First-principles data

Hf5ZrN6 (C2/m) / PBE / lattice constant a 10.68 Å / lattice constant b 3.206 Å / lattice constant c 9.095 Å / density 12.58 g/cm³ / mean distance to the nearest neighbour 2.256 Å / β of the conventional cell 115.2 °
(010) Be₂CdZnTe₃Se surface (#8), 6.2-Å-thick slab / PBEsol / electron affinity 4.01 eV
(001) ordered Mg₀.₈Zn₀.₂O surface (#71), 14.9-Å-thick slab / PBEsol / electron affinity 2.78 eV
(101̄0) δ-Ni₂Al₃ surface, 7.0-Å-thick slab / PBE / work function 4.53 eV
HfPtS₂Te₂ (#6), 2D sheet, layer count 2 / PBE+D3(BJ) / cleavage energy 0.55 J/m²
In₂AlGaO₆ (#8) / PBE / volume 12.5 Å³ per atom
Ga2PBi (R3m), (11-20) surface, 8.4 Å film / PBEsol / ionization energy 4.55 eV
(010) AlGaPAs surface (#26), 6.8-Å-thick slab / PBEsol / mean distance to the nearest neighbour 2.373 Å / distance between the film's outermost nuclei 5.028 Å / shortest distance between two atoms 2.352 Å
Hf2TiSe6 (C2/m), sheet, 1 layer / LDA / ionization energy 5.53 eV
MoSi2-type HfPd₂, neutral Hf vacancy defect, +2.4% biaxial (001) strain, 27-atom supercell, Pd-rich conditions / PBE / formation energy 2.05 eV
silver gallate (AgGaO₂) (#156), (112̄0) facet, 7.7-Å-thick slab / PBE / ionization energy 5.84 eV
(112̄0) PbSi₂ surface (#156), 6.3-Å-thick slab / RPBE / surface energy 0.46 J/m²
molybdenum (Mo), (110) facet, 6.6-Å-thick slab / PBE / work function 4.40 eV; vs observed: work function 4.95 eV ((110) face)
alpha-quartz SiO2 (P3221), (0001) surface, 9.1 Å film / PBE+D3(BJ) / surface energy 2.41 J/m²; vs observed: SiO2 (quartz, P3121): mean surface energy 0.78 J/m² (powder)
Ga₇AlP₃As₅ (#6) / PBEsol / mean distance from P to its 4 nearest neighbours 2.375 Å
sodium bismuth disulfide (NaBiS₂) (#166), (112̄0) facet, 6.1-Å-thick slab / LDA / electron affinity 4.31 eV